First-principles data

When ordered Ge0.5Si4.5C [Pmm2, no. 25] is calculated with revTPSS, the calculated band gap E_g is 0.0 eV.

We ran WC on magnesite (MgCO3) [R-3c, no. 167] (under biaxial strain of -1.5% in the (0001) plane) and found that its effective mass of electrons is 1.20 mₑ.

We ran GGA-PBEsol on ordered Si0.4Ge0.6 [R-3m, no. 166] and found that its lowest ω_opt(Γ) (< 0 if imaginary) is 50.74 cm^-1, its κ_l,avg (300 K) is 34.70 W/(m K), its κ_L perpendicular to c at room temperature is 41.03 W/(m K), its c-axis lattice thermal conductivity at room temperature is 22.06 W/(m K) and its direction-averaged lattice contribution to the thermal conductivity at room temperature with every element isotopically pure is 38.29 W/(m K).

We ran GGA-PBEsol on ScZn2SbO6 [R3, no. 146] (+3.6% uniaxial strain parallel to [0001]) and found that its mean atomic volume is 11 Å^3/atom.

In the lab, CuGaSe2 (I-42d) shows a volume of 21.76 Å³/atom (293 K, diffraction). We ran rVV10 on CuGaSe2 [P-4m2] and found that its mean atomic volume is 23 Å^3/atom.

We ran r²SCAN on ZnPd5As [P4/mmm, no. 123] and found that its mean atomic volume is 15 Å^3/atom.

When PF3 [Ama2] (at 1.5 GPa) is calculated with HSE06+D3(BJ) (remark: without LO-TO splitting), the highest optical phonon frequency at Γ is 869 cm^-1.

When Ge9C [R3m, no. 160] (-0.8% uniaxial strain parallel to [0001]) is calculated with r²SCAN (remark: without LO-TO splitting), the highest optical phonon frequency at Γ is 643 cm^-1.

When ordered W0.5Mo0.5O3 [R3m, no. 160] (+1% uniaxial strain parallel to [0001]) is calculated with PET-MAD-S 1.6 (machine-learned potential), the lowest ω_opt(Γ) (< 0 if imaginary) is -57.18 cm^-1.

When ordered Si0.625Ge0.375 [Cm, no. 8] is calculated with GGA-PBEsol, the maximum zone-centre vibrational frequency of the computational cell is 474.8 cm^-1 and the enthalpy of mixing ΔH_mix with respect to pure P63/mmc silicon and P63/mmc germanium is 12.50 meV atom⁻¹.

When LaMnGe [P4/nmm] is calculated with r²SCAN (remark: doubtful: it relaxed to a cell whose proportions differ from the given one's by over 8%; without LO-TO splitting), the highest optical phonon frequency at Γ is 199 cm^-1.

When Ba5RaAs3I3 [Cm, no. 8] is calculated with r²SCAN+SOC (remark: doubtful: it includes the strain energy of another functional's geometry), the mixing enthalpy with respect to R-3m Ra2AsI and R-3m Ba2AsI is 1.523 meV atom⁻¹.

When MoPt2Se4Te2 [C2/m, no. 12] is calculated with rVV10, the ρ_calc is 8.020 g/cc, the average nearest-neighbor distance ⟨d_NN⟩ is 2.630 Å, the unit-cell edge length a is 6.823 Å, the cell parameter along the b axis is 11.55 Å, the unit cell dimension c is 5.569 Å and the conventional unit cell angle β is 93.72 °.

When Mg3Sr3As4P2 [P-62m, no. 189] is calculated with GGA-PBEsol (remark: doubtful: the cells may differ in a second way, such as a distortion that only some of them made, so their differences needn't come from the stated change), the lowest ω_opt(Γ) (< 0 if imaginary) is 40.94 cm^-1.

We ran HSEsol on In2Ge [C2/m] and found that its calculated band gap E_g is 0.0 eV.

We ran GGA-PBEsol on MgCd2Hg2Te5 [Imm2, no. 44] and found that its mean atomic volume is 34 Å^3/atom.

When Cu5Si [P-62m] is calculated with GGA-PBEsol, the ΔE_f is -0.1 eV/atom.

We ran r²SCAN on CaLaAl2Si2 [P-3m1] and found that its mean atomic volume is 23 Å^3/atom.

We ran PET-OMat-S (machine-learned potential) on Mg2CdO3 [Cmcm, no. 63] and found that its mean atomic volume is 11 Å^3/atom.

When LiCaAs [P4/nmm] is calculated with r²SCAN, the ΔE_f is -0.9 eV/atom.

When ZrCu2Sn [Fm-3m] is calculated with HSE06, the compression modulus is 123 GPa.

We ran PET-OMAD-S+D3(BJ) (machine-learned potential) on ordered GaAs0.5Sb0.5 [P-4m2, no. 115] (under biaxial strain of +2.25% in the (001) plane) and found that its κ_l,avg (300 K) is 15.96 W/(m K), its κ_L perpendicular to c at room temperature is 17.05 W/(m K), its c-axis lattice thermal conductivity at room temperature is 13.77 W/(m K) and its direction-averaged lattice contribution to the thermal conductivity at room temperature with every element isotopically pure is 16.21 W/(m K).

We ran MACE-MPA-0 (machine-learned potential) on Cs2NaFeCl6 double perovskite ([001], [110] shear strain component = +2.25%) and found that its lowest ω_opt(Γ) (< 0 if imaginary) is 29.77 cm^-1.

We ran r²SCAN+D4 on Cs2K3LiF6 [C2] and found that its effective mass of electrons is 0.59 mₑ.